{"formula": "Ba₃Ti₂PbO₉", "sg": "Amm2", "xc": "WC", "theoretical Eg^dir [eV]": 1.625}
{"formula": "W2S3Se", "sg": "P3m1", "xc": "PBE0@PBE", "theoretical Eg^dir [eV]": 2.606}
{"formula": "HfS₂", "case": "isolated sheet", "xc": "r2SCAN", "theoretical Eg^dir [eV]": 2.413}
{"formula": "SnSSe", "sg": "P3̄m1", "xc": "r²SCAN+rVV10", "theoretical Eg^dir [eV]": 1.573}
{"formula": "MoBr₆", "sg": "Im3̄m", "xc": "HSE06", "theoretical Eg^dir [eV]": 1.662}
{"formula": "GaAl₅N₆", "sg": "R3", "xc": "HSE06@PBE", "theoretical Eg^dir [eV]": 4.917}
{"formula": "2H-WSe₂", "case": "biaxially strained by -3% in the (0001) plane", "xc": "HSE06", "remark": "doubtful: the step to a band edge, which was taken from another method's bands, may not hold here", "theoretical Eg^dir [eV]": 2.230, "measured": "unstrained WSe2 (2H, P63/mmc): smallest direct gap = 1.73 eV"}
{"formula": "HfSSe", "case": "sheet", "xc": "vdW-DF-C09", "theoretical Eg^dir [eV]": 1.540}
{"formula": "Sb₃AsSe₃", "sg": "R3m", "case": "uniaxial strain ∥ [11̄00]: -1.2%", "xc": "r²SCAN+rVV10", "theoretical Eg^dir [eV]": 1.693}
{"formula": "TiO₂", "sg": "P3₂21", "xc": "GFN1-xTB (tight binding)", "theoretical Eg^dir [eV]": 3.200, "measured": "TiO2 (anatase, I41/amd): smallest direct gap = 3.5 eV"}
{"formula": "NaZnAs", "sg": "P4/nmm", "case": "biaxially strained by +2.25% in the (001) plane, cell otherwise fixed", "xc": "r2SCAN", "theoretical Eg^dir [eV]": 0.704}
{"formula": "AuHO", "sg": "Aem2", "case": "biaxially strained by -2.4% in the (100) plane", "xc": "PBE+D3", "theoretical Eg^dir [eV]": 0.263}
{"formula": "ordered Mg₀.₃₇₅Cd₀.₃₇₅Zn₀.₂₅O", "sg": "Pmm2", "case": "biaxially strained by +3% in the (001) plane", "xc": "HSE06@PBE", "theoretical Eg^dir [eV]": 2.588}
{"formula": "AlIn2N3", "sg": "P-3m1", "xc": "GW (G0W0 from PBE)", "theoretical Eg^dir [eV]": 1.622}
{"formula": "BaPbZr₂O₆", "sg": "P4/mmm", "xc": "r²SCAN+rVV10", "theoretical Eg^dir [eV]": 3.922}
{"formula": "MgSiN₂", "sg": "R3m", "xc": "HSE06@PBE", "theoretical Eg^dir [eV]": 3.015, "measured": "MgSiN2 (Pna21): smallest direct gap = 6.35 eV (film, optical transmittance)"}
{"formula": "ordered In₀.₇₅Ga₀.₂₅P", "sg": "P4̄3m", "case": "uniaxial strain ∥ [110]: -2.4%", "xc": "PBE0@PBE", "theoretical Eg^dir [eV]": 2.232, "measured": "In0.75Ga0.25P (P63mc): band gap = 1.6 eV (nanostructure, 10 K, photoluminescence assigned to band-to-band emission)"}
{"formula": "SrPbTi2O6", "sg": "I4mm", "xc": "revPBE", "theoretical Eg^dir [eV]": 2.034}
{"formula": "ScSb₃SeTe₅", "sg": "Pm", "xc": "HSE06", "theoretical Eg^dir [eV]": 0.792}
{"formula": "LiPF₆", "sg": "R3̄", "xc": "mBJ", "theoretical Eg^dir [eV]": 11.12}
{"formula": "ordered InGa₀.₅Al₀.₅O₃", "sg": "R3", "case": "under 8 GPa pressure", "xc": "r2SCAN", "theoretical Eg^dir [eV]": 3.303}
{"formula": "Cs₂CdSe₂O₆", "sg": "R3̄m", "case": "biaxially strained by +1.5% in the (101̄0) plane, cell otherwise fixed", "xc": "PBE", "theoretical Eg^dir [eV]": 4.021}
{"formula": "orthorhombic tridymite (SiO₂)", "sg": "C222₁", "case": "uniaxial strain ∥ [001]: +1%", "xc": "r2SCAN", "theoretical Eg^dir [eV]": 6.157, "measured": "unstrained SiO2 (P42/mnm): optical gap = 8.75 eV (single crystal, 290 K, optical absorption threshold)"}
{"formula": "BaSb₂O₆", "sg": "P3̄1m", "case": "biaxially strained by +2.4% in the (0001) plane, cell otherwise fixed", "xc": "PBE0", "theoretical Eg^dir [eV]": 4.787}
{"formula": "CdGe₂SiS₅", "sg": "Cm", "xc": "HSE06@PBE", "theoretical Eg^dir [eV]": 1.484}
{"formula": "GeSi2N4", "sg": "Pm", "case": "-3% uniaxial strain along [010]", "xc": "HSE06@PBE", "theoretical Eg^dir [eV]": 5.340}
{"formula": "InGa₂N₃", "sg": "P3m1", "xc": "GW (G0W0 from PBE)", "theoretical Eg^dir [eV]": 1.163}
{"formula": "ordered Ge₀.₅Si₀.₅O₂", "sg": "Cmmm", "case": "uniaxial ε_[100] = +2%, ε⊥ = 0", "xc": "GW (G0W0 from PBE)", "theoretical Eg^dir [eV]": 5.274}
{"formula": "BeGeS₃", "sg": "R3m", "xc": "r²SCAN+rVV10", "theoretical Eg^dir [eV]": 1.369}
{"formula": "BSb", "sg": "P6̄m2", "xc": "HSE06@PBE", "remark": "doubtful: the step to a band edge, which was taken from another method's bands, may not hold here", "theoretical Eg^dir [eV]": 0.462}
{"formula": "ordered Si₀.₅Ge₀.₅", "sg": "Cm", "case": "uniaxial strain ∥ [100]: -1.5%", "xc": "GFN1-xTB (tight binding)", "theoretical Eg^dir [eV]": 0.419}
{"formula": "PbSrF₄", "sg": "R3̄m", "xc": "GW (G0W0 from PBE)", "theoretical Eg^dir [eV]": 7.375}